First-principles data

With SevenNet-0 (machine-learned potential), we obtain for MnRh2 (space group C2/m) (remark: not the ground state) a V/N of 13.8 Å3/atom.
With PBEsol+SOC, we obtain for Y2Ge2O7 (space group C2/m) (-1% biaxial strain in the (001) plane) a V/N of 13.9 Å3/atom. As measured, unstrained Y2Ge2O7 (P41212) has a volume of 13.02 Å³/atom (diffraction).
With DFT (r2SCAN), we obtain for Mn2GaB6 (space group R-3m) a V/N of 8.8 Å3/atom.
With hybrid DFT (HSE06), we obtain for Zr3Ti3Ge2As (space group P-62m) ((0001) biaxial strain, ε = -1%) a V/N of 17.6 Å3/atom.
Calculations on Cd5NiO6 (space group C2/m) with PET-OMat-S (machine-learned potential) yield a V/N of 12.9 Å3/atom.
With r2SCAN+D3(BJ)-ATM, we obtain for lithium peroxide (space group P42/mnm) a V/N of 9.4 Å3/atom. As measured, LiO (P63/mmc) has a volume of 8.47 Å³/atom (diffraction).
Calculations on Sn2STe3 (space group P-3m1) with r2SCAN+rVV10 yield a V/N of 29.6 Å3/atom.
Calculations on silver zinc phosphate (space group I-4) ((001) biaxial strain, ε = +0.8%) with DFT (r2SCAN) yield a V/N of 14.2 Å3/atom. When unstrained AgZnPO4 (P21/c) is measured, the volume is 14.08 Å³/atom (296 K, diffraction).